First-principles data

MoZr<sub>4</sub> [I4/m] | PBEsol | formation energy per atom: -0.03 eV per atom
In<sub>2</sub>Pt<sub>2</sub>Sc [P6<sub>3</sub>/mmc] | r2SCAN | formation energy per atom: -0.81 eV per atom
ScMoC2 [P63/mmc] | PBEsol | formation energy per atom: -0.45 eV per atom
CuS<sub>2</sub> [Pa-3] | r2SCAN | formation energy per atom: -0.18 eV per atom
NbAuCuCsTe<sub>4</sub> [Pna2<sub>1</sub>] | r2SCAN+rVV10 | formation energy per atom: -0.57 eV per atom
Ga<sub>2</sub>BaNa<sub>2</sub>O<sub>2</sub>N<sub>2</sub> [P4<sub>2</sub>/m] | r2SCAN | formation energy per atom: -1.32 eV per atom
WSe<sub>2</sub> [R3m] | HSE06+D3 | formation energy per atom: -0.63 eV per atom; vs expt.: WSe2 (P63/mmc): formation enthalpy = -190 kJ/mol (at 298 K)
In<sub>6</sub>AsP<sub>5</sub> [P31m] | r2SCAN+rVV10 | formation energy per atom: -0.35 eV per atom
PtAu3 [P63/mmc] | r2SCAN | formation energy per atom: 0.05 eV per atom
Hf<sub>2</sub>ZnS<sub>4</sub> [P-4m2] | r2SCAN | formation energy per atom: -1.50 eV per atom
AuOs<sub>2</sub>Zr<sub>3</sub>Sb<sub>3</sub> [Imm2] | PBEsol | formation energy per atom: -0.55 eV per atom
Ba<sub>3</sub>SiO<sub>5</sub> [I4/mcm] | r2SCAN | formation energy per atom: -3.16 eV per atom
Al<sub>4</sub>Zr<sub>5</sub> [P6<sub>3</sub>/mcm] | r2SCAN | formation energy per atom: -0.46 eV per atom; vs expt.: formation enthalpy = -468 kJ/mol (Knudsen effusion)
Zr<sub>2</sub>HfN [Cmc2<sub>1</sub>] | r2SCAN | formation energy per atom: -1.03 eV per atom
La3BiO3 [C2/c] | r2SCAN | formation energy per atom: -3.06 eV per atom
Hg<sub>2</sub>PoTe [P2/m] | r2SCAN+rVV10 | formation energy per atom: -0.09 eV per atom